PBEsol gives tetragonal Y₂ScInN₄ (#99) (-1% biaxial strain in the (001) plane) a cell volume per atom of 13 Å^3/atom. PBEsol gives tetragonal InAlPAs (#115) a cell volume per atom of 24 Å^3/atom. LDA gives rhombohedral AgB (#166) a cell volume per atom of 12 Å^3/atom. r2SCAN gives trigonal KRb₃Tl₄S₄ (#156) a cell volume per atom of 34 Å^3/atom. r2SCAN gives ilmenite-type zinc metatitanate (#148) (+1.5% uniaxial strain along [0001]) a cell volume per atom of 10 Å^3/atom. r2SCAN+rVV10 predicts that trigonal TiTaNbC₃ (#164) has a cell volume per atom of 11 Å^3/atom. HSE12s predicts that L12 TiNi₃ has a cell volume per atom of 11 Å^3/atom. Experiment gives TiNi3 (P63/mmc) a volume of 11.67 Å³/atom (diffraction). PBEsol predicts that monoclinic MgCdHgTe₃ (#8) has a cell volume per atom of 34 Å^3/atom.